Simulation summary

CaCu3O4 in Cmmm, No. 65, uniaxial strain ε = -1.5% along [010]; PBEsol+DMFT; largest long-lived d-shell local moment in the paramagnetic state: 0.466 Bohr magnetons; largest equal-time local magnetic moment of any d shell: 0.910 Bohr magnetons; quasiparticle mass enhancement: 3.583
Sn4CGe3 in P3m1, No. 156; r2SCAN meta-GGA; bulk modulus B0: 60 GPa
Co9ZnGa2 in P4/mmm; PBEsol+DMFT; largest long-lived d-shell local moment in the paramagnetic state: 0.862 Bohr magnetons; largest equal-time local magnetic moment of any d shell: 1.581 Bohr magnetons; quasiparticle mass enhancement: 2.450
CrFe5Si2 in I4/mmm; PET-OMat-S (machine-learned potential) (remark: without LO-TO splitting); highest phonon wavenumber at q = 0 (without LO–TO splitting): 409 cm⁻¹
C10H6Ga2F4N4 in C2/m, +3% uniaxial strain along [001]; HSE06+D3(BJ) (remark: doubtful); hole effective mass (harmonic mean over directions): 2.944 m_e
Zr2MnRh in Cmmm, No. 65; MACE-MPA-0 (machine-learned potential); V/N: 17.1 Å³/atom
chalcopyrite ZnSnAs2 in I-42d, No. 122, uniaxial strain ε = +1.6% along [110]; PET-OMAD-S (machine-learned potential); V/N: 25.2 Å³/atom [measured: unstrained ZnSnAs2 (I-42d): volume 25.04 Å³/atom (diffraction)]
Cu2InBO4 in I-4, No. 82; SevenNet-0 (machine-learned potential); V/N: 11.1 Å³/atom
Yb3InC in Pm-3m, No. 221; r2SCAN+rVV10; V/N: 24.3 Å³/atom
Sr5Ag in P4/mmm, No. 123, +1% (100) biaxial strain; HISS; calculated VBM–CBM gap: 0.00 eV
TiWPtCu in Pm, No. 6; HSE06 hybrid DFT; near-Fermi-level density of states (DOS, window half-width ≈ 0.2 eV): 0.403 states/eV per atom
TiW2Re4 in I4mm, No. 107; DFT (PBEsol); E_form: -0.01 eV/atom